Computed values

crystal; space group; system; lab value; theory; remark; calculated smallest direct gap [eV]
SnCaF₄; P4/nmm; at the lattice parameters of CaPbF₄; -; PBE+D3(BJ); -; 3.553
calcite-type InBO₃; -; -; -; DFT (PBE); -; 3.105
InP; R-3m; -; InP (cubic, F-43m): band gap 1.34 eV (293 K); DFT (PBE); -; 0.436
FePI; Pmn2₁; -; -; revPBE; -; 0.508
InN; -; +1.5% uniaxial strain parallel to [1-100]; unstrained InN (P63mc): band gap 0.7 eV (photoluminescence); DFT (r2SCAN); doubtful: the gap is so narrow that the bands may be crossed or inverted; 0.038
SbVBr₈; P2; -4.5% biaxial strain parallel to (010); -; DFT (r2SCAN); -; 0.210
GeBi₄Te₇; P-3m1; -; band gap 0.22 eV (0 K, intrinsic conductivity against temperature); MS2; -; 0.473
BPO₄; P1; -; -; HSE06@PBE; -; 7.724
ZrHfGeO₆; P3m1; -; -; SCAN; -; 2.690
BaSiN₂; P3m1; at the lattice parameters of PbSiN₂; unstrained BaSiN2 (Cmce): optical gap 4.1 eV (roughly, at an unstated temperature); hybrid DFT (HSE06); -; 1.549
GeSi₃O₈; Immm; -1.5% biaxial strain parallel to (010); -; optB88-vdW; -; 4.296
SnPb₂Se₂Te; Immm; -; -; DFT (r2SCAN); doubtful: the gap is so narrow that the bands may be crossed or inverted; 0.092